DFT results

We ran DFT-PBEsol on the (11-20) surface of RuRh (space group R-3m) (film thickness 5.3 Å) and found that its E_vac − E_F is 4.78 eV.
We ran DFT-PBE on the (110) surface of fluorite-type NiSi2 (film thickness 3.8 Å) and found that its electronic density of states near the Fermi level (within about 0.2 eV) is 0.328 states/eV per atom.
When the (100) surface of In5N4As (space group Imm2) (film thickness 7.3 Å) is calculated with DFT (r2SCAN), the ionization potential is 5.20 eV.
We ran PET-OMAD-S (machine-learned potential) on the (11-20) surface of Sn2GeSeTe2 (space group P3m1) (film thickness 6.4 Å) and found that its surface formation energy is 0.47 J/m2.
When InGaAlP3 (space group Imm2) is calculated with DFT-PBEsol, the lowest ω_opt(Γ) (< 0 if imaginary) is 73.69 cm⁻¹.
When neutral V_B (site 2 of 6) in B2NP (space group Cm) (24-atom host supercell, chemical potentials taken from the elemental phases) is calculated with DFT (LDA) (remark: doubtful: it includes the strain energy of another functional's geometry), the E_form is 2.19 eV.
We ran vdW-DF-cx on a two-dimensional structure of 2H-WTe2 (1L) and found that its heat of formation is 0.03 eV per atom.
When pyrite-type SiAs2 is calculated with rev-vdW-DF2, the electronic density of states near the Fermi level (within about 0.4 eV) is 0.205 states/eV per atom.
We ran MACE-MPA-0 (machine-learned potential) on AuGaGeSe4 (space group I-4) and found that its heat of formation is -0.33 eV per atom.
When Ba2HfZrO6 (space group P4/mmm) is calculated with DFT-PBEsol, the Voigt–Reuss–Hill shear modulus is 104.0 GPa, the Young's modulus (Voigt–Reuss–Hill average) is 258.7 GPa, the elastic stiffness c11 is 301.8 GPa, the elastic stiffness c12 is 117.9 GPa, the elastic stiffness c13 is 84.45 GPa and the elastic stiffness c33 is 335.4 GPa.
We ran DFT (r2SCAN) on the (0001) surface of hcp In (film thickness 7.9 Å) and found that its E_vac − E_F is 4.11 eV. Measurements on In (I4/mmm) find a work function of 4.12 eV.
When neutral V_Ir in rutile IrO2 (24-atom simulation cell, Ir-rich chemical potentials) is calculated with DFT-PBE, the E_form is 2.81 eV.